First-principles data

Sc$_{3}$Bi$_{2}$Te (P$\bar{3}$m1) by PET-OMAD-S (machine-learned potential) => bulk modulus 64 GPa
OsN2 (Pnnm) by r²SCAN => bulk modulus 385 GPa [lab value: bulk modulus 358 GPa (synchrotron XRD in diamond-anvil cell)]